DFT-LDA gives rock-salt TiN ((001) biaxial strain, ε = +0.5%) a volume of 9.2 Å³ per atom. As measured, unstrained TiN (Fm-3m) has a volume of 9.49 Å³/atom (diffraction).

r²SCAN+SOC gives Ru3Nb2Ti in P4/mmm a volume of 15.3 Å³ per atom.

MS1 gives Ni2CaSi in R-3m a volume of 17.0 Å³ per atom. As measured, Ni2CaSi (P63/mmc) has a volume of 17.16 Å³/atom (diffraction).

r²SCAN+D4 gives Cd2MgS3 in P-3m1 ((0001) biaxial strain, ε = -1%) a volume of 19.0 Å³ per atom.

DFT (PBEsol) gives In2BP3 in I-4m2 (+1.5% uniaxial strain along [001]) a volume of 20.1 Å³ per atom.

TM predicts that γ-MoC in P-6m2 has a volume of 10.3 Å³ per atom.

WC gives MoS2 in P42/mnm a volume of 18.0 Å³ per atom. When MoS2 (R3m) is measured, the volume is 17.61 Å³/atom (diffraction).

MACE-MPA-0 (machine-learned potential) gives Y2LuInO in P4/mmm (at 15 GPa) a volume of 19.0 Å³ per atom.